DFT results

With DFT-r2SCAN, we obtain for In8Sb2AsP3 [#6] a mean distance between the antimony site and the 6 closest atoms of 3.042 Å.

With WC, we obtain for HfSiC2 [#186] an E_f of -0.07 eV per atom.

Calculations on sodium hexachloropalladate(IV) [#148] with vdW-DF-cx yield a volume per atom of 23.0 Å³ per atom.

With HSEsol, we obtain for CsLaSeTe [#160] (fixed CsLaSTe cell) a theoretical lowest direct bandgap of 2.646 eV.

Calculations on Fe [Fm-3m] (+2.4% shear strain between [001] and [110]) with PBEsol+SOC yield a density of states N(E) averaged over approximately E_F ± 0.2 eV of 1.634 states/eV per atom, a largest local magnetic moment (spin contribution) of 0.406 μ_B and a maximum absolute local orbital moment of 0.010 μ_B. Experimentally, unstrained Fe (γ (fcc)) has an ordered moment of 0.7 μB (for Fe, precipitates in fcc copper, 1.5-4.6 K, neutron diffraction).

Calculations on Hf2VSe4Te2 [#8] with HSE06+D3(BJ) yield a largest local magnetic moment (spin contribution) of 1.846 μ_B.

Calculations on NbIr2Al3 [#123] with DFT-r2SCAN yield a bulk modulus of 206 GPa.

With MS2, we obtain for Ga3Se2S [#156] (under biaxial strain of +1.5% in the (0001) plane) a m_h* (harmonic average over directions) of 0.406 m₀.

Calculations on SrLa2SnO6 [#146] (R3 ordering, 67% unlike pairs) with mBEEF (remark: doubtful: a label or description may not fit the structure that was computed) yield a theoretical band gap of 4.66 eV.

Calculations on Mg3GeZn3O7 [R3m] with SevenNet-0 (machine-learned potential) yield a lowest zone-center optical phonon frequency (negative if imaginary) of -29.64 cm^-1.

With DFT-r2SCAN, we obtain for CaAg2Ge2 [I4/mmm] (+3% biaxial strain in the (001) plane) a volume per atom of 21.0 Å³ per atom. When unstrained CaAg2Ge2 (I4/mmm) is measured, the volume is 20.49 Å³/atom (diffraction).

With DFT-r2SCAN, we obtain for Ru7Co [#225] (under biaxial strain of +0.8% in the (001) plane) a calculated density of 11.97 g cm⁻³, a mean distance to the closest neighbouring atom of 2.652 Å, a shortest bond length from Ru to its first coordination sphere of 2.652 Å, a longest Ru–neighbour distance in the first coordination sphere of 2.672 Å and a lattice strain Δd/d_0 of the (001) planes of -0.690 %.

Calculations on Ga7As4Sb3 [#146] with SevenNet-l3i5 (machine-learned potential) yield an arithmetic mean of the Voigt and Reuss shear moduli of 24.16 GPa, a Hill-averaged Young's modulus of 62.25 GPa, a second-order elastic constant C11 of 83.93 GPa, a second-order elastic constant C12 of 32.93 GPa, a second-order elastic constant C13 of 29.56 GPa and a second-order elastic constant C33 of 88.82 GPa.

Calculations on GeAsS3 [#12] (fixed SiAsS3 cell) with B3PW91 (remark: doubtful) yield a k (589 nm) of 0.000.

Calculations on Ca2Zr2N5 [#123] with DFT (LDA) yield a density of states N(E) averaged over approximately E_F ± 0.2 eV of 0.488 states/eV per atom.

With DFT-r2SCAN, we obtain for MgBe4SSe4 [R3m] (+3% biaxial strain in the (10-10) plane, other dimensions held) a m_h* (harmonic average over directions) of 0.626 m₀, a strain energy per atom of 17.74 meV/atom and a mean in-plane stress σ_∥ (positive = tensile) of 4.927 GPa.

With DFT-PBEsol, we obtain for Au2Cu [Cmcm] a volume per atom of 15.2 Å³ per atom.

Calculations on Pd3NiGe4 [#6] with DFT-PBEsol yield a volume per atom of 15.2 Å³ per atom.

With DFT-PBEsol, we obtain for MoWO6 [P4mm] (-1% biaxial strain in the (001) plane) a theoretical band gap of 0.15 eV.

Calculations on Ca2RuBiO6 [#12] with PET-OMat-S (machine-learned potential) yield a lowest zone-center optical phonon frequency (negative if imaginary) of 36.14 cm^-1.

Calculations on orthorhombic tridymite (silica) [#20] (shear strain of +3.6% between the [001] and [100] directions) with PBEsol+D3 yield a strain energy per atom of 1.382 meV/atom and a shear stress of 0.902 GPa.

With DFT-HSE06, we obtain for a 2D sheet of ordered NbS1.5Te0.5 (uniaxial strain ε_xx = -1.6%, x ∥ shortest lattice vector) a density of states N(E) averaged over approximately E_F ± 0.2 eV of 0.425 states/eV per atom, a strain energy per atom of 2.300 meV/atom and a uniaxial membrane stress (negative in compression) of -0.041 N/m.

With DFT-PBEsol, we obtain for KYZnCl6 [#149] a second-order elastic constant C33 of 15.15 GPa, a second-order elastic constant C44 of 7.10 GPa, a Poisson's ratio (Voigt–Reuss–Hill average) of 0.322, a longitudinal sound speed in the polycrystalline material of 3.186 km/s, a transverse elastic wave velocity in the polycrystal of 1.634 km/s and a Debye temperature Θ_D from the average sound velocity of 178.3 K.

With DFT-PBEsol, we obtain for Cd2BiPO6 [#36] an average electron effective mass of 1.00 m₀.

Calculations on Hf3Co2Cu3 [P-62m] with AM05 yield a density of states N(E) averaged over approximately E_F ± 0.2 eV of 0.777 states/eV per atom.

Calculations on Sc2FeSn4Ge2 [#139] with DFT-PBEsol yield a lowest zone-center optical phonon frequency (negative if imaginary) of 46.40 cm^-1.

With PBEsol+DMFT, we obtain for Zr2PdAuGa4 [#38] a theoretical band gap of 0.00 eV.

With DFT-r2SCAN, we obtain for GeTiO3 [#99] (remark: doubtful) an average electron effective mass of 1.29 m₀.

Calculations on SnGe2SiO8 [#65] with DFT-PBEsol yield an E_f of -1.99 eV per atom.

With DFT-PBEsol, we obtain for MgMn2B2 [#139] a calculated density of 5.267 g cm⁻³, a mean distance to the closest neighbouring atom of 2.073 Å, an a-axis lattice constant of 3.300 Å, a cell parameter along the c axis of 9.022 Å and a mean distance between the manganese site and the 4 closest atoms of 2.136 Å.

With DFT-PBEsol, we obtain for CsHgN3O6 [#146] (under biaxial strain of -1.5% in the (0001) plane) (remark: doubtful: two programs disagree under PBEsol) an average electron effective mass of 0.38 m₀.

Calculations on TiCrN [#129] with HSE03 yield a lowest zone-center optical phonon frequency (negative if imaginary) of 188.9 cm^-1.